First-principles data

According to GGA-PBE, Nb6CP5 (space group P2/m) has a density of states within about 0.4 eV of the Fermi energy of 0.581 states/eV per atom.

At the GGA-PBEsol level, nickel (space group P6$_{3}$/mmc) (starting from the P63/mmc structure) shows a crystal density of 9.389 g/cm^3, an average nearest-neighbor distance of 2.445 Å, a unit-cell edge length a of 2.445 Å, a cell length c of 8.019 Å and a minimum distance from Ni to any other atom of 2.445 Å. Experimentally, Ni (fcc, Fm-3m) has a density of 8.9 g/cm³ (298 K).

At the SevenNet-0 (machine-learned potential) level, silica (space group I4/mmm) (at 9 GPa) shows an average volume per atom of 16.7 Å^3/atom. In experiments on SiO2 (P3221) at ambient pressure, the volume is 12.56 Å³/atom (diffraction).

At the PET-MAD-S 1.6 (machine-learned potential) level, Y$_{3}$Au$_{3}$Sb$_{4}$ (space group I$\bar{4}$3d) (under biaxial strain of -1.2% in the (001) plane) shows an average volume per atom of 24.0 Å^3/atom. In the lab, unstrained Y3Au3Sb4 (I-43d) shows a volume of 23.66 Å³/atom (diffraction).

According to r²SCAN+rVV10, 1T-hafnium diselenide (under biaxial strain of +1.5% in the (0001) plane) has an average volume per atom of 25.8 Å^3/atom.

According to LDA, Mo$_{2}$NiCo (space group P3m1) has a net spin moment of 0.17 μB per atom.

According to GGA-PBE, Sn$_{3}$Pb$_{3}$Si$_{2}$ (space group Pmm2) has a density of states within about 0.2 eV of the Fermi energy of 0.182 states/eV per atom.

At the PET-OMat-S (machine-learned potential) level, TiVC (space group P3m1) shows an enthalpy of formation of -0.57 eV per atom.

According to HSE06+D3(BJ), La$_{2}$TaSbO$_{8}$ (space group Cm) (+2% (010) biaxial strain, out-of-plane dimension fixed) has a calculated E$_{gap}$ of 4.66 eV.

At the LDA level, wurtzite zinc selenide (remark: without LO-TO splitting) shows a top zone-centre optical mode of 223 1/cm. Measurements on ZnSe (zinc blende, F-43m) find a highest zone-centre phonon of 205 cm⁻¹ (powder, 300 K, Raman scattering).

According to GGA-PBEsol, Ti$_{3}$Nb$_{2}$Al$_{3}$ (space group P6$_{3}$/mcm) (+1.5% (10$\bar{1}$0) biaxial strain, out-of-plane dimension fixed) has a density of states within about 0.4 eV of the Fermi energy of 0.905 states/eV per atom, a strain energy per atom of 5.176 meV/atom and an average of the two in-plane principal stresses (tension taken as positive) of 3.745 GPa.

At the MACE-MPA-0 (machine-learned potential) level, KNi$_{2}$Hg$_{9}$ (space group P6/mmm) shows an average volume per atom of 25.2 Å^3/atom.

According to MACE-MPA-0 (machine-learned potential), FeCo2PtNi4 (space group P-4m2) has a bulk modulus K of 211 GPa.

According to r²SCAN, Mg$_{3}$SbBi (space group P3m1) has a lowest zone-center optical phonon frequency (negative if imaginary) of 67.13 1/cm.

According to LAK, NiGe (space group P63/mmc) has a calculated E$_{gap}$ of 0.00 eV.

According to GGA-PBE, tungsten disilicide (space group P6$_{4}$22) (lattice parameters set to TaSi$_{2}$ values) has an average nearest-neighbor distance of 2.593 Å and a ⟨d$_{NN}$⟩ (W site, 10-fold coordination) of 2.708 Å.

According to SevenNet-l3i5 (machine-learned potential), YSc2In2N5 (space group P-1) has an enthalpy of formation of -0.99 eV per atom.

According to rVV10, WHfSe$_{4}$ (space group P3m1) has a density of states within about 0.2 eV of the Fermi energy of 0.323 states/eV per atom.

At the GGA-PBE level, TaZrN$_{2}$ (space group P4/mmm) shows a density of states within about 0.2 eV of the Fermi energy of 0.399 states/eV per atom.

According to PW91, WTi$_{2}$VO$_{8}$ (space group Pmmm) (ε_[100] = -0.5%, uniaxial) has a density of states within about 0.4 eV of the Fermi energy of 0.475 states/eV per atom, a spin polarisation near the Fermi level of 56.50 %, a highest spin magnetic moment among all atomic sites of 1.295 μB, a strain energy per atom of 0.251 meV/atom and a uniaxial stress (+ tensile, − compressive) of -1.462 GPa.

According to GGA-PBE, anatase (titanium dioxide) (+2% [110] uniaxial strain, lateral dimensions fixed) has a strain energy per atom of 3.558 meV/atom and a uniaxial stress (+ tensile, − compressive) of 5.568 GPa.

According to r²SCAN+D3(BJ), ZnAl$_{2}$GeO$_{6}$ (space group P$\bar{6}$m2) has a unit-cell edge length a of 3.121 Å, a cell length c of 12.15 Å, a crystal density of 4.665 g/cm^3, an average nearest-neighbor distance of 1.843 Å, a minimum distance from O to its nearest neighbors of 1.802 Å and a longest O bond length in the first coordination shell of 1.898 Å.

At the mBJ level, ordered Mg$_{0.5}$Cd$_{0.5}$PbO$_{2}$ (space group Pm) (remark: doubtful) shows a hole effective mass m$_{h}$* harmonically averaged over directions of 2.977 m_e.

At the PET-OMat-S (machine-learned potential) level, Na3As-type sodium phosphide shows an average volume per atom of 23.6 Å^3/atom. Experiment gives it a volume of 23.32 Å³/atom (165 K, diffraction).

At the r²SCAN level, BaPbHfZrO6 (space group Pmmm) shows a unit-cell edge length a of 4.170 Å, a b-axis length of 5.894 Å, a cell length c of 5.895 Å, a crystal density of 8.141 g/cm^3, an average nearest-neighbor distance of 2.253 Å and a minimum distance from Pb to its nearest neighbors of 2.947 Å.

According to HSE, La2ScAlSe6 (space group P4/mmm) has a calculated smallest direct gap of 1.446 eV.

According to GGA-PBE, Pd2Ge (space group P63/mmc) (at 6 GPa) has a density of states within about 0.2 eV of the Fermi energy of 0.490 states/eV per atom.

According to PBE+D3(BJ), Ruddlesden–Popper LiLaTiO$_{4}$ (under biaxial strain of -1.5% in the (001) plane) has a strain energy per atom of 2.268 meV/atom and an average of the two in-plane principal stresses (tension taken as positive) of -2.066 GPa.

According to PBE+U, LaFeTlO$_{4}$ (space group Cmme) has an enthalpy of formation of -2.18 eV per atom.

According to MACE-MPA-0 (machine-learned potential), rhombohedral BaTiO3 (space group R3m) (+1% uniaxial strain along [0001]) has a strain energy per atom of 0.833 meV/atom and a uniaxial stress (+ tensile, − compressive) of 1.945 GPa.

At the vdW-DF2 level, VRuSi (space group F$\bar{4}$3m) shows a density of states within about 0.2 eV of the Fermi energy of 1.498 states/eV per atom and a Fermi velocity averaged over the Fermi surface of 2.284 10⁵ m/s.

According to SevenNet-0+D3(BJ) (machine-learned potential), Pb$_{2}$ZrGeO$_{6}$ (space group Amm2) (50% unlike-species pairs, Amm2 ordering) has an average volume per atom of 14.0 Å^3/atom.